{"formula": "In4AlSb5", "sg": "I-4", "xc": "r2SCAN+D3(BJ)", "hole mass (harmonic mean over directions) [m_e]": 0.079}
{"formula": "cubic K6OTe2", "sg": "Fm-3m, cubic", "xc": "HSE06", "calculated smallest direct gap [eV]": 2.105}
{"formula": "rhombohedral Ga5InSb7Tl", "sg": "R3m, rhombohedral", "xc": "PBEsol", "lowest optical phonon at the zone centre (negative if imaginary) [cm⁻¹]": 19.16}
{"formula": "rhombohedral Al2I6Sn", "sg": "R3, rhombohedral", "xc": "r2SCAN", "remark": "doubtful: it includes the strain energy of another functional's geometry", "formation energy [eV per atom]": -0.79}
{"formula": "monoclinic Al3InN3P", "sg": "Pm, monoclinic", "case": "(001)-plane biaxial strain: -1.5%", "xc": "r2SCAN", "energy relative to the unstrained cell [meV/atom]": 6.064, "mean in-plane stress, positive in tension [GPa]": -4.659}
{"formula": "hexagonal silver telluride", "sg": "P63/mmc, hexagonal", "xc": "SG4", "volume [Å³ per atom]": 24.1, "lab value": "Ag2Te (P21/c): volume = 22.61 Å³/atom (diffraction)"}
{"formula": "tetragonal Ca2Cu3Y", "sg": "P4/mmm, tetragonal", "case": "at the lattice parameters of Ca2YZn3", "xc": "r2SCAN", "density of states within about 0.2 eV of the Fermi level [states/eV per atom]": 0.713, "Drude plasma energy (mean over directions) [eV]": 4.773, "Drude plasma energy (in the basal plane) [eV]": 5.155, "resistivity times mean free path, ρλ (mean over directions) [10⁻¹⁶ Ω m²]": 11.91, "resistivity times mean free path, ρλ (in the basal plane) [10⁻¹⁶ Ω m²]": 10.82, "resistivity times mean free path, ρλ (along c) [10⁻¹⁶ Ω m²]": 14.90}
{"formula": "orthorhombic CaClI3Rb2", "sg": "Immm, orthorhombic", "xc": "r2SCAN", "remark": "doubtful", "hole mass (harmonic mean over directions) [m_e]": 1.565}
{"formula": "rhombohedral Mg6SeTe5", "sg": "R3, rhombohedral", "case": "+3% biaxial strain in (10-10), no Poisson relaxation", "xc": "HSE06", "remark": "without LO-TO splitting", "highest zone-center phonon frequency [cm⁻¹]": 257}
{"formula": "PbCd3Te4", "sg": "Cm", "xc": "vdW-DF3-opt2", "calculated smallest direct gap [eV]": 1.118}
{"formula": "tetragonal GeHf2O8Si", "sg": "I-4m2, tetragonal", "xc": "PET-OMat-S (machine-learned potential)", "volume [Å³ per atom]": 11.4}
{"formula": "tetragonal ordered Ge0.25Si0.75", "sg": "P-4m2, tetragonal", "case": "(001)-plane biaxial strain: +0.75%", "xc": "HSE06", "calculated smallest direct gap [eV]": 1.147}
{"formula": "trigonal Co9Mo2V", "sg": "P-3m1, trigonal", "xc": "r2SCAN", "volume [Å³ per atom]": 11.0}
{"formula": "cubic AgAlF6In2", "sg": "Fm-3m, cubic", "xc": "PBEsol", "elastic constant C11 [GPa]": 84.43, "elastic constant C12 [GPa]": 49.83, "highest zone-centre vibration of the computed cell [cm⁻¹]": 561.1}
{"formula": "tetragonal NiRhZn4", "sg": "I4/mmm, tetragonal", "xc": "HSE06", "bulk modulus [GPa]": 106}
{"formula": "CaGa3Al", "sg": "I4mm", "case": "on the lattice of BaGa3Al", "xc": "HSE06", "density of states within about 0.2 eV of the Fermi level [states/eV per atom]": 0.213}
{"formula": "hexagonal AuCd4Zr", "sg": "P6/mmm, hexagonal", "xc": "r2SCAN+SOC", "volume [Å³ per atom]": 20.3}
{"formula": "MgC2", "sg": "P42/mnm", "case": "+1.6% biaxial strain in the (110) plane", "xc": "HSE06", "calculated smallest direct gap [eV]": 4.118}
{"formula": "ZnWO4", "sg": "C2/c", "xc": "LDA", "calculated band gap [eV]": 3.02}
{"formula": "rhombohedral CsLaSeTe", "sg": "R3m, rhombohedral", "xc": "HSE06", "calculated smallest direct gap [eV]": 2.913}
{"formula": "tetragonal In3Pd2Rh", "sg": "P4/mmm, tetragonal", "xc": "PET-MAD-S 1.6 (machine-learned potential)", "elastic constant C44 [GPa]": 63.14, "Poisson's ratio (Hill average)": 0.379, "longitudinal speed of sound in a polycrystal [km/s]": 3.922, "transverse speed of sound in a polycrystal [km/s]": 1.730, "elastic Debye temperature [K]": 225.3}
{"formula": "tetragonal Ga2PtSiSr", "sg": "I4mm, tetragonal", "xc": "PBEsol", "volume [Å³ per atom]": 19.4}
{"formula": "CsHgBrCl2", "sg": "P21/m", "xc": "PET-MAD-S 1.6 (machine-learned potential)", "bulk modulus [GPa]": 9}
{"formula": "tetragonal BaNO2Ta", "sg": "P4mm, tetragonal", "xc": "r2SCAN", "volume [Å³ per atom]": 14.3}
{"formula": "cubic lithium thioantimonate", "sg": "P-43m, cubic", "case": "+1% biaxial strain in (001), no Poisson relaxation", "xc": "PBEsol", "remark": "doubtful", "mean electronic relative permittivity": 4.645, "long-wavelength refractive index (mean over directions)": 2.155}
{"formula": "Hf2ZrGa3Al6", "sg": "Fmmm", "xc": "HISS", "density of states within about 0.4 eV of the Fermi level [states/eV per atom]": 0.231, "energy of mixing from HfGaAl2 and ZrGaAl2 in the I4/mmm structure [meV/atom]": -0.1}
{"formula": "tetragonal Co4NbV3", "sg": "I4/mmm, tetragonal", "xc": "AM05", "density of states within about 0.2 eV of the Fermi level [states/eV per atom]": 1.147}
{"formula": "zinc-blende boron phosphide", "sg": "F-43m, cubic", "xc": "HSE06", "calculated band gap [eV]": 1.98, "lab value": "band gap = 2.1 eV (zincblende, 300 K)"}
{"formula": "AgY2ScC", "sg": "P4/mmm", "xc": "PBEsol", "density of states within about 0.2 eV of the Fermi level [states/eV per atom]": 1.053, "shear modulus (Hill average) [GPa]": 47.95, "Young's modulus (Hill average) [GPa]": 121.4, "elastic constant C11 [GPa]": 148.4, "elastic constant C12 [GPa]": 60.19, "elastic constant C13 [GPa]": 42.89}
{"formula": "AlB3As4", "sg": "R3m", "case": "at 20 GPa", "xc": "PBEsol", "remark": "without LO-TO splitting", "highest zone-center phonon frequency [cm⁻¹]": 767}
{"formula": "tetragonal Cd3Se4Sn", "sg": "I-42m, tetragonal", "case": "at the lattice parameters of Cd3ZnSe4", "xc": "r2SCAN0", "calculated smallest direct gap [eV]": 2.546}
{"formula": "cubic CGaLi", "sg": "F-43m, cubic", "xc": "PBEsol", "Poisson's ratio (Hill average)": 0.131, "longitudinal speed of sound in a polycrystal [km/s]": 7.768, "transverse speed of sound in a polycrystal [km/s]": 5.060, "elastic Debye temperature [K]": 766.6}